fergusonite NbGdO4, Re(Nb), with 25% rhenium / DFT-HSE06 (remark: doubtful) / calculated width of the largest electronic gap close to E_F: 2.272 eV [measured: NbGdO4 (C2/c): optical gap = 4.93 eV (from a fit that allows for excitons, at an unstated temperature, by diffuse reflectance, on a powder)]
CdNa2Ge2S6 (No. 9) / DFT-HSE06 / calculated width of the largest electronic gap close to E_F: 3.490 eV / calculated E_LUMO − E_HOMO: 3.490 eV
Cd2SrK2O4 (No. 12), neutral O(i), supercell size: 27 atoms / DD-r2SCANH / calculated width of the largest electronic gap close to E_F: 3.780 eV / calculated E_LUMO − E_HOMO: 3.780 eV
low cristobalite (SiO2), Nb(Si), with 25% niobium / HSEsol (remark: doubtful: the cells may differ in a second way, such as a distortion that only some of them made, so their differences needn't come from the stated change) / calculated width of the largest electronic gap close to E_F: 3.186 eV / calculated E_LUMO − E_HOMO: 2.315 eV [measured: undoped SiO2 (quartz, P3121): band gap = 9.0 eV (approximate)]
MgCa3O4 (No. 65), In(Mg), 1 out of 4 / TPSSh (remark: doubtful: the run may have ended in a false, metastable or unconverged electronic or spin state) / calculated width of the largest electronic gap close to E_F: 2.883 eV / calculated E_LUMO − E_HOMO: 0.000 eV / net spin magnetisation per cell: 0.500 μ_B / largest single-site spin moment (m_max): 0.170 μ_B
SnHfGe2O7 (C2), Ga substituting for Ge, 25% Ga / DFT-HSE06 / calculated width of the largest electronic gap close to E_F: 1.873 eV / calculated E_LUMO − E_HOMO: 0.696 eV / net spin magnetisation per cell: 1 μ_B / largest single-site spin moment (m_max): 0.233 μ_B
AlScO3 perovskite, Ni(Al), 1 out of 8 / DD-RSH-CAM / calculated width of the largest electronic gap close to E_F: 4.494 eV / calculated E_LUMO − E_HOMO: 4.494 eV / net spin magnetisation per cell: 1 μ_B / largest single-site spin moment (m_max): 1.067 μ_B
ordered Ga0.375Al0.625P0.75As0.25 (No. 6) / DFT-HSE06 / calculated width of the largest electronic gap close to E_F: 2.044 eV / calculated E_LUMO − E_HOMO: 2.044 eV
In4Ga4S3Se5 (P3m1), neutral S vacancy (site 3 of 3), 48-atom cell / mBEEF / calculated width of the largest electronic gap close to E_F: 0.953 eV / calculated E_LUMO − E_HOMO: 0.953 eV
ordered Ga0.5Al0.5Sb (No. 21), neutral V(Sb) (site 1 of 2), supercell size: 24 atoms / HLE17 / calculated width of the largest electronic gap close to E_F: 0.232 eV / calculated E_LUMO − E_HOMO: 0.000 eV
ZnO, Te(Zn), with 5.56% tellurium / DD-RSH-CAM (remark: doubtful) / calculated width of the largest electronic gap close to E_F: 2.183 eV [measured: undoped ZnO (hexagonal, P63mc): band gap = 3.3 eV]
chalcopyrite BeGeAs2, Te(As), 1 out of 20 / MS0 / calculated width of the largest electronic gap close to E_F: 0.971 eV / calculated E_LUMO − E_HOMO: 0.000 eV
ordered Ga0.75Al0.25As (No. 160) / HSE12s / calculated width of the largest electronic gap close to E_F: 1.645 eV / calculated E_LUMO − E_HOMO: 1.645 eV [measured: Ga0.75Al0.25As (alloy, F-43m): band gap = 1.81 eV (film, 300 K, direct, reflectivity)]
Mg5VO6 (C2/m) / DSH / calculated width of the largest electronic gap close to E_F: 4.978 eV / calculated E_LUMO − E_HOMO: 4.978 eV / largest single-site spin moment (m_max): 2.452 μ_B
ordered Sb2S0.5Se0.5Te2 (No. 160), neutral V(Te) (site 3 of 4), supercell size: 40 atoms / HSE06+D3(BJ) / calculated width of the largest electronic gap close to E_F: 0.295 eV / calculated E_LUMO − E_HOMO: 0.295 eV
Sb2Se2Te (R3m), Si substituting for Se (6-fold site), 1 in 14 / HSE06+D3(BJ) / calculated width of the largest electronic gap close to E_F: 0.491 eV / calculated E_LUMO − E_HOMO: 0.000 eV